First-principles data

We ran PW91 on CsCl-type TiRu (uniaxially strained by +2.4% along [110]) and found that its density of states N(E) averaged over approximately EF ± 0.2 eV is 0.265 states/eV per atom, its mean Fermi velocity ⟨vF⟩ is 6.871 10⁵ m/s, its energy difference ΔE with respect to the unstrained lattice is 5.583 meV atom⁻¹ and its σ (uniaxial, tension positive) is 5.654 GPa.
When ordered Na0.5Li0.5IO3 (Pc) is calculated with MACE-MPA-0 (machine-learned potential) (remark: without LO-TO splitting), the ω_max(Γ) is 778 cm-1.
When NiAs-type SnCu (uniaxially strained by +2.25% along [0001]) is calculated with PBE, the unit-cell parameter a is 4.180 angstrom, the cell length c is 5.183 angstrom, the ρ_calc is 7.718 g cm⁻³, the avg. NN distance rNN is 2.665 angstrom, the shortest center-to-vertex distance in the Sn coordination polyhedron is 2.739 angstrom and the distance from Sn to its farthest first-shell neighbor is 2.739 angstrom. Experimentally, unstrained SnCu (NiAs type, P63/mmc) has a = 4.198, c = 5.096 Å.
When MoSeTe (R3m) (ε_biax = +2.4% in the (0001) plane) is calculated with PBE+D3(BJ), the average volume per atom is 22.3 Å³ per atom.
We ran r²SCAN on Hf3ZrCN3 (Amm2) (remark: doubtful: it includes the strain energy of another functional's geometry) and found that its E_f is -1.76 eV per atom.
We ran revTPSS on Al4B2N3Sb3 (P3m1) and found that its density of states N(E) averaged over approximately EF ± 0.4 eV is 0.234 states/eV per atom.
We ran rev-vdW-DF2 on tolbachite (CuCl2) (C2/m) and found that its highest spin magnetic moment among all atomic sites is 0.450 Bohr magnetons. As measured, CuCl2 (C2/m) has an ordered moment of 0.5 μB (for Cu, at 2 K, by neutron diffraction, on a powder).
We ran PW91 on PbIn2O4 (Cc) (remark: doubtful) and found that its directionally averaged hole effective mass (harmonic mean) is 3.455 mₑ.
When KHfPBr2 (P-6m2) is calculated with PET-MAD-S 1.6 (machine-learned potential), the average volume per atom is 30.8 Å³ per atom.
We ran PBEsol on CuMnV2Se7 (C2) and found that its magnetic moment is 0.39 μB/atom.
When ordered Mg0.2Cd0.2Zn0.6Te (R3m) is calculated with PBEsol, the average volume per atom is 30.2 Å³ per atom.
When ordered GaSe0.25S0.75 (P3m1) is calculated with PBE+D3(BJ), the calculated band gap is 1.39 eV.
When Mg4Ni3Ge (R32) is calculated with PBE, the unit-cell parameter a is 7.077 angstrom and the cell length c is 16.70 angstrom.
We ran PBEsol on SiSn (P-3m1) and found that its E_f is 0.23 eV per atom.
When ordered Cd0.5Zn0.5S (P3m1) (+1% equibiaxial strain in (0001), other strain components zero) is calculated with LDA, the electron effective mass is 0.13 mₑ.
When SnPtS4 (C2/m) is calculated with MACE-MPA-0+D3(BJ) (machine-learned potential), the average volume per atom is 20.6 Å³ per atom.
We ran GW (G₀W₀@PBE) on ordered Ga0.5In1.5O3 (R3) and found that its calculated direct band gap is 2.696 eV.
When open-framework Si (Si24) (Cmcm) (at 4 GPa) is calculated with HSE06@PBE, the calculated direct band gap is 1.050 eV. Experiment gives Si (Cmcm) at ambient pressure a smallest direct gap of 1.39 eV (powder, optical absorption edge).
When AgCuAl4 (P4/mmm) is calculated with PBEsol, the ρ_calc is 4.444 g cm⁻³, the avg. NN distance rNN is 2.522 angstrom, the unit-cell parameter a is 4.096 angstrom, the cell length c is 6.223 angstrom and the average Ag-site bond length (10 nearest neighbors) is 2.744 angstrom.
We ran PET-OMat-S (machine-learned potential) on CaHfH6 (R-3m) and found that its average volume per atom is 7.7 Å³ per atom.
We ran PET-OMAD-S (machine-learned potential) on Ta2C (Fd-3m) (remark: doubtful: the cell is unstable against strain in DFT) and found that its elastic stiffness coefficient c11 is 220.6 GPa, its elastic stiffness coefficient c12 is 225.2 GPa and its elastic stiffness coefficient c44 is 88.28 GPa.
We ran r²SCAN on PtCuAl2 (P2/m) (remark: doubtful: it includes the strain energy of another functional's geometry) and found that its E_f is -0.51 eV per atom.
We ran LDA on ZrSnSe4 (P2/m) (-1.5% biaxial strain in the (100) plane) and found that its calculated band gap is 0.00 eV.
We ran r²SCAN on Y2Ag2V3O10 (I4/mmm) and found that its magnetic moment is 0.15 μB/atom.